First-principles data

Crystal & Space group & System & Method & Remark & V/N [A^3/atom] & measured \\
\hline
BeNaSb & P6_3/mmc, #194 & - & PBEsol & - & 22.6 & volume = 23.10 Å³/atom (diffraction) \\
Pt3TeS2Se3 & Cm, #8 & -3% uniaxial strain along [010] & HSE06+D3(BJ) & - & 19.1 & - \\
V2CGe & R-3m, #166 & - & HSE06 & - & 11.8 & - \\
SiSn & P-6m2, #187 & at 1.5 GPa & rMS-RPBEl & - & 26.9 & - \\
MgBaS2O8 & R-3, #148 & +2.4% biaxial strain in the (10-10) plane & PBEsol & - & 13.0 & - \\
InSn & I41/amd & - & HSE06 & - & 27.0 & - \\
SnCu2SeTe2 & Cmc2_1, #36 & - & r2SCAN & - & 26.9 & - \\
AuCuRb2C4 & Pmmm, #47 & at 1 GPa & r2SCAN & - & 24.3 & - \\
In4Ga2P3As3 & P3m1 & - & r2SCAN & - & 25.2 & - \\
Ir6Hf3MnMg2 & Immm, #71 & - & r²SCAN+rVV10 & - & 15.8 & - \\
V3S2 & I4/mmm, #139 & at 1.5 GPa & rVV10 & - & 14.9 & - \\
BaPtPb3 & I4mm & - & MACE-MPA-0 (machine-learned potential) & - & 31.1 & - \\
SnAu2BaS2Se2 & C2, #5 & - & r2SCAN & - & 28.3 & - \\
In2Al2PAs3 & Cm & - & HSE06 & - & 24.8 & - \\
TiVSiC3 & P3m1, #156 & - & PBEsol & - & 11.4 & - \\
Al3Ag2Ta & P4mm, #99 & - & MACE-MPA-0 (machine-learned potential) & - & 16.5 & - \\
MgCa2S3 & P-3m1, #164 & - & r2SCAN & - & 21.2 & - \\
ScV5 & Cmmm & - & PET-OMAD-S (machine-learned potential) & - & 14.2 & - \\
Mg2Zn2Se3Te & Pm & - & PBEsol & - & 25.7 & - \\
Mn2EuP2 & P-3m1, #164 & - & HSE06 & doubtful & 22.2 & - \\
Zn4MgS3Se2 & R3m, #160 & - & vdW-DF2 & - & 23.6 & - \\
Ca2HfZrSbP3 & Pm & at 1 GPa & r2SCAN & - & 22.5 & - \\
LaI3 & Cmcm, #63 & - & SevenNet-l3i5+D3(BJ) (machine-learned potential) & - & 37.8 & - \\
TiSiO4 & I-4m2 & - & AM05 & - & 10.1 & - \\